DFT results

## rhombohedral KNa2Au3SbP [R3m], (0001) biaxial strain, ε = -1.6%
HSE06 results
volume: 25.0 Å³/atom

## rhombohedral CdAlSbSe [R3m]
optB88-vdW results
volume: 30.0 Å³/atom

## Mg2Zn3S4Se [I-4m2]
AM05 results
volume: 21.3 Å³/atom

## tetragonal Li3VO4 [I-42m]
PBEsol results
volume: 10.5 Å³/atom
observed: Li3VO4 (Pmn21): volume 10.65 Å³/atom (diffraction)

## tetragonal Fr2AsCl5 [I4mm], (001) biaxial strain, ε = +1.5%
r2SCAN+SOC results
volume: 37.4 Å³/atom

## Pd7Ga [Fm-3m]
GFN1-xTB (tight binding) results
volume: 15.4 Å³/atom

## orthorhombic Sr2IrPtGe6 [Amm2]
optB88-vdW results
volume: 21.6 Å³/atom

## half-Heusler MgPtSb, (110) biaxial strain, ε = +1%
HSE06 results
volume: 20.8 Å³/atom

## ZnSiN2 [I-42d]
PET-OMAD-S (machine-learned potential) results
volume: 10.2 Å³/atom

## LiInGe2O6 [R3]
r2SCAN results
volume: 9.8 Å³/atom

## tetragonal Cd2OSe [I-42d]
PET-OMat-S (machine-learned potential) results
volume: 22.5 Å³/atom

## tetragonal Hg2AgAlS4 [I-42m]
PET-OMAD-S (machine-learned potential) results
volume: 22.9 Å³/atom

## tetragonal Mg2ScPd3 [P4/mmm]
HSE06 results
volume: 16.6 Å³/atom

## monoclinic ordered HgTeSe1.5S0.5 [Cm]
rVV10 results
volume: 28.1 Å³/atom

## monoclinic ordered CuAlSe0.5S1.5 [C2]
SOGGA results
volume: 18.6 Å³/atom

## tetragonal Ga4NP2As [I-42m]
vdW-DF-cx results
volume: 18.1 Å³/atom

## orthorhombic Ba2CuIrGe6 [Amm2]
PBEsol results
volume: 20.7 Å³/atom

## hexagonal Mg4IrNiIn2 [P-6m2]
SG4 results
volume: 18.7 Å³/atom

## Zn2Pt5Cu [I4/mmm]
r2SCAN+SOC results
volume: 14.3 Å³/atom

## Mg3PtAl3Si2 [P-62m]
r2SCAN results
volume: 17.1 Å³/atom

## tetragonal Ta2MoC2Si [I4mm]
PBEsol results
volume: 13.2 Å³/atom

## rhombohedral Ca2Rh3Sb [R-3m]
PET-OMAD-S (machine-learned potential) results
volume: 18.6 Å³/atom

## Cd3Zn3S2Te4 [Cm], +0.5% biaxial strain in the (001) plane
HSE06 results
volume: 28.9 Å³/atom

## hexagonal LiTaO2 [P6_3/mmc]
PET-OMAD-S (machine-learned potential) results
volume: 9.4 Å³/atom

## trigonal La2S2Te [P-3m1]
r2SCAN results
volume: 30.5 Å³/atom

## orthorhombic MgRh3B [Amm2]
MACE-MPA-0 (machine-learned potential) results
volume: 13.6 Å³/atom

## tetragonal LaMnAs [P4/nmm]
rVV10 results
volume: 21.3 Å³/atom

## monoclinic LaScTa2O8 [C2]
r2SCAN results
volume: 12.4 Å³/atom

## antifluorite Mg2Ge [Fm-3m]
HISS results
volume: 21.5 Å³/atom

## trigonal Ge3C [P3m1]
optB88-vdW results
volume: 18.1 Å³/atom

## cubic Ta2WTi [Fm-3m]
vdW-DF-cx results
volume: 16.8 Å³/atom

## tetragonal ZnCu2Cl4 [I-42m], 16 GPa
r2SCAN results
volume: 16.5 Å³/atom